ScFeGe (space group P-62m), FM spin arrangement | DFT-PBE | a-axis length 6.482 Å | length of lattice vector c 3.968 Å | volumetric mass density 5.985 g/cm3 | mean nearest-neighbour distance 2.583 Å; vs experimental value: ScFeGe (P-62m): a = 6.532, c = 3.874 Å (2 K, neutron powder diffraction)